Simulation summary

## HgZn$_{7}$S$_{6}$Te$_{2}$ (space group P3m1), (0001) in-plane biaxial strain of +2%
r2SCAN results
remark: doubtful
c-axis phonon thermal conductivity κ$_{ph}$ at room temperature: 1.648 W/(m K)

## HgGa$_{4}$As$_{4}$S (space group R3m)
PBEsol results
remark: doubtful
c-axis phonon thermal conductivity κ$_{ph}$ at room temperature: 2.006 W/(m K)

## ZrPbO$_{4}$ (space group I-4m2)
r2SCAN results
remark: doubtful
c-axis phonon thermal conductivity κ$_{ph}$ at room temperature: 3.512 W/(m K)

## Al$_{3}$PAs$_{2}$ (space group I-4m2)
PBEsol results
remark: doubtful: two programs disagree under PBEsol
c-axis phonon thermal conductivity κ$_{ph}$ at room temperature: 37.02 W/(m K)

## ordered InAs$_{0.4}$Sb$_{0.6}$ (space group R3m)
r2SCAN results
remark: doubtful
c-axis phonon thermal conductivity κ$_{ph}$ at room temperature: 9.472 W/(m K)

## Cd$_{7}$S$_{5}$Se$_{2}$ (space group R3m)
r2SCAN results
remark: doubtful
c-axis phonon thermal conductivity κ$_{ph}$ at room temperature: 6.144 W/(m K)

## Mg$_{3}$Cd$_{2}$HgSe$_{6}$ (space group P3m1)
r2SCAN results
remark: doubtful
c-axis phonon thermal conductivity κ$_{ph}$ at room temperature: 1.183 W/(m K)

## 2H-SnS$_{2}$, strained +0.75% in shear between [1-100] and [0001]
rev-vdW-DF2 results
remark: doubtful: the differences between the cells may be largely numerical noise or rounding
c-axis phonon thermal conductivity κ$_{ph}$ at room temperature: 2.152 W/(m K)
observed: SnS2 (P-3m1): thermal conductivity = 3.45 W/(m K) (nanostructure, 16 nm, in the basal plane, 295 K, microfabricated thermoelectric measurement platform)

## SnSi$_{5}$ (space group I-4m2)
r2SCAN results
remark: doubtful: two programs disagree under PBEsol
c-axis phonon thermal conductivity κ$_{ph}$ at room temperature: 31.91 W/(m K)

## MgHg$_{2}$Se$_{3}$ (space group P6$_{3}$mc)
PBEsol results
remark: doubtful
c-axis phonon thermal conductivity κ$_{ph}$ at room temperature: 0.756 W/(m K)

## wurtzite GaN (space group P6$_{3}$mc)
PBEsol results
remark: doubtful: two programs disagree under PBEsol
c-axis phonon thermal conductivity κ$_{ph}$ at room temperature: 227.1 W/(m K)
observed: thermal conductivity = 2 W/(cm K) (single crystal, 1e+18 carriers per cm³, along c, 298 K, n-type, laser flash)

## ferroelectric LiTaO3 (space group R3c), -1.5% uniaxial strain along [0001]
r2SCAN results
remark: doubtful
c-axis phonon thermal conductivity κ$_{ph}$ at room temperature: 8.850 W/(m K)
observed: unstrained LiTaO3 (R3c): thermal conductivity = 4.4 W/(m K) (298 K)